Simulation summary

[MN15-L] CdP2 (cadmium diphosphide) in I4122: calculated smallest direct gap = 1.849 eV [experiment: CdP2 (P43212): band gap = 2.02 eV (single crystal, 293 K)]
[r2SCAN+SOC] SrWS4 in I41/a, with the lattice vectors of CaWS4: calculated smallest direct gap = 1.369 eV
[evGW@r2SCAN] CsK2Br3 in Immm, under an applied pressure of 6 GPa: calculated smallest direct gap = 8.030 eV
[SOGGA11-X] α-magnesium chloride in R-3m, shear strain of +3.6% between the [1-100] and [11-20] directions: calculated smallest direct gap = 8.884 eV [experiment: unstrained MgCl2 (R-3m): band gap = 9.2 eV]
[CAM-B3LYP] RbSrH2F in P4/mmm, with the lattice vectors of RbCaH2F: calculated smallest direct gap = 6.571 eV
[vdW-DF3-opt1] ordered PbSe0.8Te0.2 in C2/m, under uniaxial strain of +0.75% in the [001] direction: calculated smallest direct gap = 0.455 eV
[HISS] La4Ti3O12 in R-3, +2.4% biaxial strain in the (11-20) plane, other dimensions held: calculated smallest direct gap = 5.290 eV [experiment: La4Ti3O12 (R-3): optical gap = 3.9 eV (at an unstated temperature, from a diffuse-reflectance Tauc plot, on a powder)]
[HSE06] CaMgAsH in P4/nmm: calculated smallest direct gap = 1.960 eV
[DD-r2SCANH] TaAlSeCl4 in C2: calculated smallest direct gap = 2.058 eV
[PBEsol] K2TlInCl8 in I-4, under an applied pressure of 1 GPa: calculated smallest direct gap = 2.579 eV
[GW (G0W0 from PBEsol)] Ga2TeS in P-3m1, +6.75% shear strain between [1-100] and [0001]: calculated smallest direct gap = 1.447 eV
[rSCAN] cubic cesium cadmium chloride in Pm-3m: calculated smallest direct gap = 2.745 eV [experiment: CsCdCl3 (P63/mmc): optical gap = 4.75 eV (optical absorption)]
[HSE06] Ga4P3Bi in P-43m: calculated smallest direct gap = 0.654 eV
[GW (G0W0 from PBE)] rock-salt barium telluride in Fm-3m: calculated smallest direct gap = 2.914 eV
[r2SCANh+SOC] ordered Cd0.2Zn0.8Se0.8Te0.2 in R3m, under an applied pressure of 1 GPa: calculated smallest direct gap = 0.496 eV
[PBE0] B2NP in P-4m2, under an applied pressure of 4 GPa: calculated smallest direct gap = 2.087 eV
[HSE12] TaPtAl in F-43m: calculated smallest direct gap = 1.430 eV, harmonic mean of the directional hole effective masses = 0.278 mₑ
[RS-DDH] WMo2STe3Se2 in Cm: calculated smallest direct gap = 1.715 eV
[mBJ] ordered Mg0.5Zn0.5O in I41/amd: calculated smallest direct gap = 5.261 eV [experiment: Mg0.5Zn0.5O (alloy, P63mc): band gap = 4.5 eV (film)]
[HSE06] ordered In0.25Ga0.5Al0.25As in Pmm2: calculated smallest direct gap = 1.294 eV
[GW (G0W0 from PBEsol)] ZnSiN2 (zinc silicon nitride) in R-3m, under uniaxial strain of +2.4% in the [0001] direction: calculated smallest direct gap = 4.046 eV
[PBEsol+D3(BJ)] CsSnF2Br in Cm: calculated smallest direct gap = 3.275 eV
[HSE06] Ca2LaTaO6 in C2/m, shear strain of +2.25% between the [100] and [010] directions: calculated smallest direct gap = 4.832 eV
[rVV10] ScBiSb2Se2Te4 in Pm, (010) plane strained biaxially by +1.5%: calculated smallest direct gap = 0.646 eV
[HSE06] AcSCl in F-43m, -0.5% biaxial strain in the (111) plane: calculated smallest direct gap = 4.833 eV, E_strain = 0.403 meV/atom, mean in-plane stress σ_∥ (positive = tensile) = -0.377 GPa
[HSE12s] Sn3O4 (tritin tetroxide) in P21/c: calculated smallest direct gap = 2.688 eV
[PBEsol] CaNb2O6 (calcium metaniobate) in C2/m, (001) plane strained biaxially by -0.5%: calculated smallest direct gap = 3.695 eV
[GLLB-SC] zinc-blende aluminum nitride, +1.5% [111] uniaxial strain, lateral dimensions fixed: calculated smallest direct gap = 6.229 eV [experiment: AlN (F-43m): smallest direct gap = 5.93 eV (film, spectroscopic ellipsometry)]
[HSE06] RaPbSeO6 in P312: calculated smallest direct gap = 2.990 eV
[HSE06] half-Heusler titanium cobalt antimonide, under uniaxial strain of -1% in the [110] direction: calculated smallest direct gap = 2.374 eV
[HSE06] SrCu2O2 in I41/amd, +2% [001] uniaxial strain, lateral dimensions fixed: calculated smallest direct gap = 3.231 eV [experiment: unstrained SrCu2O2 (tetragonal, I41/amd): band gap = 3.3 eV (direct)]
[r2SCAN+rVV10] Al3P2As in P3m1, under uniaxial strain of -0.75% in the [1-100] direction: calculated smallest direct gap = 2.829 eV